Calculated properties

r2SCAN predicts that tetragonal NbN (niobium nitride) (I4_1md, No. 109) has a shear modulus (Hill average) of 244.8 GPa, a Young's modulus (Hill average) of 589.2 GPa, an elastic constant C11 of 726.4 GPa, an elastic constant C12 of 150.9 GPa, an elastic constant C13 of 146.4 GPa and an elastic constant C33 of 645.3 GPa. As measured, NbN (hexagonal epsilon-NbN, P63/mmc) has a shear modulus of 200.5 GPa (ceramic, 300 K, ultrasonic interferometry). As measured, NbN (hexagonal) has a Young's modulus of 480 GPa.

MACE-MPA-0 (machine-learned potential) predicts that a neutral O interstitial (O_i) in rhombohedral ordered Hf0.6Zr0.4N (R-3m, No. 166) (40-atom supercell, referenced to the pure elements) has a formation energy of -0.6 eV.

GLLB-SC predicts that SnGeO4 (P-421m) has a calculated band gap of 2.9 eV.

r2SCAN predicts that a neutral vacant O site (Va_O) (3-fold site) in tetragonal HfSnSiGeO8 (I-4m2, No. 119) (24-atom simulation cell) has a calculated widest gap near the Fermi level of 1.576 eV and a calculated gap between filled and empty levels of 1.576 eV.

PBEsol predicts that a (11-20)-oriented surface of trigonal InGa2Sb2Bi (P3m1, No. 156) (4.5 Å thick) has a mean distance to the nearest neighbour of 2.665 Å, a distance between the film's outermost nuclei of 3.028 Å and a shortest distance between two atoms of 2.612 Å.

PBE gives a neutral vacant W site (Va_W) in orthorhombic WTiSi2 (Imm2, No. 44) (32-atom simulation cell) a density of states within about 0.4 eV of the Fermi level of 0.518 states/eV per atom.

PBE gives P substituting for Te (site 1 of 6) in a sheet of BiSb3Te6 (1 in 12) a lattice constant a of 4.268 Å, a lattice constant b of 7.401 Å, a height between the outermost atoms of 7.577 Å, a mean distance from the doped site to its 3 nearest neighbours of 2.661 Å and a change in area per atom of -2.736 %.

PBE predicts that a neutral vacant O site (Va_O) in stishovite (silica) (P4_2/mnm, No. 136) (oxygen-rich, 24 atoms/cell) (remark: doubtful) has a formation energy of 6.2 eV.

PW91 gives orthorhombic ordered Ge0.7Si0.3 (Imm2, No. 44) (remark: doubtful) an electron effective mass of 0.14 m_e.

PBEsol gives a neutral vacant Nb site (Va_Nb) in A15 niobium-germanium (Pm-3n, No. 223) (niobium-rich, 32 atoms/cell) a formation energy of 2.0 eV.

AM05 predicts that a substitutional P impurity at the N site (P_N) (site 4 of 4) in orthorhombic HfZr5N6 (Pmmm, No. 47) (1/12 substitution) (remark: doubtful: it includes the strain energy of another functional's geometry) has a substitution energy of 3.4 eV.

r2SCAN+D3(BJ) predicts that a substitutional Si impurity at the Ga site (Si_Ga) (site 2 of 5) in trigonal Ga5AlN6 (P3m1, No. 156) (20% Si doping) (remark: doubtful: the moment doesn't fit the electron count, so bands are partly filled on this k-mesh) has a calculated widest gap near the Fermi level of 1.795 eV and a calculated gap between filled and empty levels of 0.000 eV.